## Ru2SiGe (P21)
MS0 results
remark: doubtful: it includes the strain energy of another functional's geometry
formation energy: -0.45 eV per atom

## KU2S6 (Immm)
MACE-MPA-0 (machine-learned potential) results
shear modulus (Hill average): 22.49 GPa
Young's modulus (Hill average): 57.06 GPa
Poisson's ratio (Hill average): 0.268
longitudinal speed of sound in a polycrystal: 3.585 km/s
transverse speed of sound in a polycrystal: 2.017 km/s
elastic Debye temperature: 232.9 K

## tetragonal Ag2MnCl4 (I-4)
PBEsol results
volume: 25.3 Å³ per atom

## rhombohedral Mg2ZrPbO6 (R3), (0001) in-plane biaxial strain of +3%
PBEsol results
energy relative to the unstrained cell: 18.67 meV/atom
mean in-plane stress, positive in tension: 8.484 GPa

## tetragonal LaRhAuGa2 (P4/nmm)
r2SCAN+rVV10 results
volume: 19.7 Å³ per atom

## tetragonal W2Ir4CuNi (P4/nmm)
PET-OMAD-S (machine-learned potential) results
volume: 13.7 Å³ per atom

## CoMn3 (P4/nmm)
PBEsol+SOC results
remark: doubtful: the run may have ended in a false, metastable or unconverged electronic or spin state
net magnetic moment: 0.00 μB per atom

## trigonal SiP4Se7 (P-3m1)
rVV10 results
volume: 21.8 Å³ per atom

## Pt7Cu (Fm-3m), -2% uniaxial strain along [111]
r²SCAN results
volume: 14.8 Å³ per atom
measured: unstrained Pt7Cu (Fm-3m): volume 14.77 Å³/atom (diffraction)

## trigonal ScCsSe2O8 (P-3m1)
SCAN results
remark: doubtful: it includes the strain energy of another functional's geometry
formation energy: -1.70 eV per atom

## rock-salt baria (Fm-3m), +4.5% shear, axes [001] and [110]
HSE06 results
calculated smallest direct gap: 3.326 eV
energy relative to the unstrained cell: 4.822 meV/atom
shear stress: 1.675 GPa
measured: unstrained BaO (NaCl type, Fm-3m): smallest direct gap 3.98 eV (single crystal, 2 K, direct gap at X point)

## monoclinic Ba3Ag2Sb4 (C2/m), +1.5% shear, axes [001] and [010]
PBEsol results
calculated band gap: 0.00 eV